## HgO (space group #160)
PBEsol results
mean atomic volume: 17.3 A^3/atom
observed: HgO (Imm2): volume 16.13 Å³/atom (diffraction)

## Hf₂PtS₆ (space group #164), uniaxially strained by -2% along [112̄0]
HSE06+D3 results
mean atomic volume: 21.1 A^3/atom

## CsSbI6 (space group R-3m)
HSE06 results
mean atomic volume: 46.7 A^3/atom

## ZrAlGe (space group P-62m)
r²SCAN results
mean atomic volume: 17.6 A^3/atom

## KRhTe2 (space group R-3m)
PBEsol0 results
mean atomic volume: 27.0 A^3/atom

## Sc₂AlN₃ (space group #63)
r²SCAN results
mean atomic volume: 10.5 A^3/atom

## CsRbBr2F2 (space group I4mm), at 4 GPa
PET-MAD-S 1.6 (machine-learned potential) results
mean atomic volume: 25.3 A^3/atom

## karelianite (V₂O₃), +2% (112̄0) biaxial strain
PBEsol results
mean atomic volume: 9.6 A^3/atom
observed: unstrained V2O3 (R-3c): volume 9.88 Å³/atom (diffraction)

## InAl3N2As2 (space group P3m1), +1% biaxial strain in the (11-20) plane
PET-OMAD-S (machine-learned potential) results
mean atomic volume: 17.6 A^3/atom

## PbHg2ZnTe3S (space group Pmm2)
PBEsol results
mean atomic volume: 32.8 A^3/atom

## RbScGeCl₆ (space group #149)
PBEsol results
mean atomic volume: 30.8 A^3/atom

## Hg₂BC₂ (space group #139)
optB86b-vdW results
mean atomic volume: 14.1 A^3/atom

## Mg₅ZnTe₆ (space group #162), uniaxially strained by -2% along [0001]
PBEsol results
mean atomic volume: 25.1 A^3/atom

## Ti₃Cu₄Ga₂ (space group #189)
optB88-vdW results
mean atomic volume: 14.4 A^3/atom

## CaZn₃O₄ (space group #166)
rigid-ion Morse (force field) results
mean atomic volume: 10.1 A^3/atom

## BaAgS₂ (space group #123)
r²SCAN results
mean atomic volume: 26.2 A^3/atom